formula	space group	case	experiment	theory	result
hexagonal close-packed La	-	-	La (phase not stated): density 6.15 g/cm³ (293 K, one allotrope, not named)	r²SCAN	lattice parameter a 3.823 Å; cell parameter along the c axis 6.002 Å; crystallographic density Dx 6.072 g/cc; mean nearest-neighbour (NN) spacing 3.725 Å; shortest nearest-neighbor distance 3.725 Å
HfZr2TiN4	R3m	-	-	GGA-PBE	lattice parameter a 3.189 Å; cell parameter along the c axis 31.12 Å
hexagonal close-packed Ru	-	-	a = 2.704, c = 4.281 Å (hcp), density 12.1 g/cm³ (hexagonal, 293 K)	GGA-PBEsol	lattice parameter a 2.691 Å; cell parameter along the c axis 4.244 Å; crystallographic density Dx 12.61 g/cc; mean nearest-neighbour (NN) spacing 2.630 Å; shortest nearest-neighbor distance 2.630 Å
RbNiCl3	P63/mmc	-	a = 6.93, c = 5.89 Å (20 K, indexing of a neutron Laue pattern)	GGA-PBEsol	lattice parameter a 6.875 Å; cell parameter along the c axis 5.811 Å
V2CSi	R-3m	substitutional N on the C site, 25% N	-	GGA-PBEsol	lattice parameter a 2.859 Å; cell parameter along the c axis 18.98 Å; avg. dopant–NN distance (6 neighbors) 1.976 Å; lattice volume change on a per-atom basis -0.509 %
theta-Al2O3	-	substitutional Si on the Al site (4-fold site), 12.5% Si	-	GGA-PBEsol	lattice parameter a 11.84 Å; b-axis lattice constant 2.901 Å; cell parameter along the c axis 5.743 Å; avg. dopant–NN distance (4 neighbors) 1.728 Å; lattice volume change on a per-atom basis 1.055 %
Pt3TeS3Se2	Cm	-	-	PBE+D3(BJ)	lattice parameter a 11.63 Å; b-axis lattice constant 3.730 Å; cell parameter along the c axis 8.005 Å
GeCr2SiSe6	-	ultrathin sheet	-	GGA-PBE	lattice parameter a 6.318 Å; b-axis lattice constant 10.96 Å; mean nearest-neighbour (NN) spacing 2.391 Å; height difference Δz between the highest and lowest atoms 3.257 Å; average distance from Ge to its 4 nearest neighbors 2.387 Å
Sb4SeTe5	P-1	-	-	PBE+D3(BJ)	lattice parameter a 4.229 Å; b-axis lattice constant 7.317 Å; cell parameter along the c axis 10.19 Å
rocksalt ScN	Fm-3m	substitutional O on the N site, 1 in 16	-	GGA-PBE	lattice parameter a 4.505 Å; avg. dopant–NN distance (6 neighbors) 2.291 Å; lattice volume change on a per-atom basis -0.296 %
MgZnO2 (magnesium zinc oxide)	P3m1	substitutional Y on the Mg site (site 1 of 3), 1 in 9	-	LDA	lattice parameter a 3.283 Å; cell parameter along the c axis 15.20 Å; avg. dopant–NN distance (4 neighbors) 2.140 Å; lattice volume change on a per-atom basis 3.145 %
PbAl2SnO6 (lead aluminum tin oxide)	R3	-	-	GGA-PBE	lattice parameter a 5.315 Å; cell parameter along the c axis 13.84 Å